In2GaAlO6 (R3) by PBE+D3 → ΔEf -2.02 eV atom⁻¹
Cs2CuSbF6 (P4/mmm) by SevenNet-0 (machine-learned potential) → ΔEf -2.20 eV atom⁻¹
Na4AgF3Br2 (Immm) by r2SCAN meta-GGA (remark: doubtful: it includes the strain energy of another functional's geometry) → ΔEf -2.06 eV atom⁻¹
ordered AlSb0.2As0.8 (R3m) by DFT (PBEsol) → ΔEf -0.34 eV atom⁻¹
CoPt2NiV4 (Pm) by DFT (PBE) → ΔEf -0.28 eV atom⁻¹
InBN2 (P-6m2) by TPSS (remark: doubtful: it includes the strain energy of another functional's geometry) → ΔEf 1.26 eV atom⁻¹
SrSi (Cmcm) by LAK (remark: doubtful: it includes the strain energy of another functional's geometry) → ΔEf -0.45 eV atom⁻¹; vs measured: formation enthalpy = -103.4 kJ/mol (powder, 298 K, Knudsen effusion mass spectrometry and weight loss)
NbSnS4 (Cmmm) by MACE-MPA-0 (machine-learned potential) → ΔEf -0.52 eV atom⁻¹